Computed values

When unstrained K2PdCl4 (P4/mmm) is measured, the optical gap is 1.83 eV (single crystal, 8 K, optical absorption).
Q: What does HSE06@PBE give for tetragonal K2PdCl4 (P4/mmm) (+0.75% biaxial strain in the (001) plane)?
A: The calculated band gap Eg is 2.98 eV.